r²SCAN run on orthorhombic MnAu5 in Cmmm, orthorhombic, cell parameters taken from MnPd5 finished: magnetic moment per atom = 0.7 μB/atom
optB88-vdW run on Au4AgSn3 in Pmm2, -1% uniaxial strain along [001] (remark: doubtful: it relaxed to a cell whose proportions differ from the given one's by over 8%) finished: N(E) within ~0.2 eV of E_F = 0.376 states/eV per atom, E_strain = -0.010 meV/atom, uniaxial stress (+ tensile, − compressive) = -0.094 GPa
DD-r2SCANH run on α-cesium antimony chloride in P-3m1, trigonal, cell parameters taken from Cs3As2Cl9 finished: calculated electronic band gap = 3.7 eV [experiment: unstrained Cs3Sb2Cl9 (P-3m1): optical gap 2.96 eV (powder, absorption edge)]
r²SCAN run on monoclinic SnTiSi2O7 in C2, monoclinic finished: ρ = 4.290 g/cm³, average nearest-neighbor distance = 1.706 angstrom, unit cell dimension a = 6.853 angstrom, cell parameter along the b axis = 8.365 angstrom, unit-cell edge length c = 4.587 angstrom, lattice angle β of the conventional cell = 99.76 degrees